DFT results

CaCu2Si2 (space group I4/mmm)
functional: r²SCAN
ΔHf: -0.43 eV per atom

Sc2OsB2 (space group Immm)
functional: r²SCAN
ΔHf: -0.63 eV per atom

Th2RuPdBi2 (space group P-4m2)
functional: r2SCAN+rVV10
crystal density: 11.53 g/cm^3
energy above the convex hull of competing phases: 17 meV atom⁻¹
energy of cohesion: 5.58 eV per atom

NaVWO6 (space group Ima2)
functional: r²SCAN
calculated VBM–CBM gap: 2.48 eV

Cs2GaIBr6 (space group C2/c)
functional: a learned potential, harmonic, on a structure that the potential relaxed and DFT didn't
wavenumber of the lowest-lying q = 0 optical phonon computed with an ML potential (negative for an unstable mode): 13 cm^-1
ω_max(Γ) (MLIP, no LO-TO splitting): 306 cm^-1
minimum phonon frequency over cell-doubling q-points with a machine-learned interatomic potential (negative values denote imaginary frequencies): -9 cm^-1
frequency of the most unstable phonon mode with a machine-learned interatomic potential (negative, or 0 if all modes are stable): -9 cm^-1
maximum phonon frequency (machine-learning potential): 312 cm^-1

S2Br2 (space group Aea2)
functional: r²SCAN
r2SCAN electronic dielectric constant: 4.62

LiN2 (space group P6_3/mmc)
functional: r2SCAN with the coupling to phonons
Sommerfeld constant γ from r2SCAN: 2.75 mJ/(mol K²)

Cs2BrClF2 (space group R-3m)
functional: r²SCAN
atomic volume: 35.0 Å^3/atom

Ru2PdBe2 (space group I4/mmm)
functional: PBEsol
logarithmically averaged phonon energy ħω_log: 25.3 meV
intrinsic London penetration depth: 51 nm
clean-limit coherence length: 310 nm
Fermi-surface variation of the superconducting energy gap Δ: 67 %
λ × mean-squared phonon energy: 404 meV²

TlSbSe2 (space group R-3m)
functional: r2SCAN+rVV10
atomic volume: 28.2 Å^3/atom
observed: TlSbSe2 (Cmmm): volume = 28.21 Å³/atom (diffraction)

scheelite-type LuVO4 (space group I4_1/a)
functional: HSE06
calculated minimum direct band gap: 4.18 eV
observed: LuVO4 (I41/amd): band gap = 3.87 eV (luminescence excitation spectra)

Sc4Ru7Ge6 (space group Im-3m)
functional: PBEsol
mean linear thermal expansion coefficient at 300 K (full QHA, PBEsol): 9.7 ppm/K
PBEsol percentage of the other modes' thermal expansion cancelled at 300 K by phonons that stiffen on expansion: 0.0 %

NaCa2Rh2H9 (space group P-3m1)
functional: r²SCAN
phonon-limited resistivity at 300 K along the most conductive direction (r2SCAN): 24.57 μΩ cm
maximum-to-minimum directional resistivity ratio from the r²SCAN functional: 1.87
phonon-limited resistivity at 77 K from the Ziman formula (r2SCAN): 3.57 μΩ cm
phonon-limited (1/ρ)(dρ/dT) at T = 300 K from r2SCAN: 0.573 % per K
τ_Drude (300 K, r2SCAN): 25.6 fs
intraband plasma energy at the r2SCAN level: 2.32 eV

YZrB4 (space group P6/mmm)
functional: r²SCAN
ΔHf: -0.85 eV per atom

AgTcO3 (space group Pm-3m)
functional: r2SCAN, from the optical spectrum
free-carrier plasma energy: 3.57 eV

LiZnSb (space group F-43m), gap: HSE06, wavelength: 2000, thickness: 500
functional: r2SCAN with spin-orbit coupling, by independent particles and with the shift to HSE06's gap, at 2000 nm
refractive index at 2000 nm including spin-orbit coupling (for photon energies below the direct gap): 3.71
birefringence Δn at 2000 nm for a photon energy below the direct gap with spin-orbit coupling included: 0.000